DFT results

- Hg1 Ni1 Si2 Y1 [No. 119]: LDA (remark: without LO-TO splitting) highest zone-center phonon frequency 493 cm-1
- Bi6 Mg4 O13 [No. 38]: PBEsol (remark: without LO-TO splitting) highest zone-center phonon frequency 664 cm-1
- Hf3 S5 Se1 [No. 146]: HSE06+D3(BJ) (remark: without LO-TO splitting) highest zone-center phonon frequency 338 cm-1
- Ba1 O6 Pb2 Ti1 [No. 99]: BLYP (remark: without LO-TO splitting) highest zone-center phonon frequency 800 cm-1
- Sn3Ge2Pb [I-4m2]: HSE06 (remark: without LO-TO splitting) highest zone-center phonon frequency 221 cm-1
- Br6 Ge1 Rb1 Sb1 [No. 149]: SevenNet-l3i5 (machine-learned potential) (remark: without LO-TO splitting) highest zone-center phonon frequency 175 cm-1
- Cu3Au-type TiPt3, in the HfPt3 lattice: SevenNet-0 (machine-learned potential) (remark: without LO-TO splitting) highest zone-center phonon frequency 99 cm-1
- zircon-type LuVO4 [I41/amd]: PBEsol (remark: without LO-TO splitting) highest zone-center phonon frequency 907 cm-1; vs observed: highest zone-centre phonon 901 cm⁻¹ (Raman)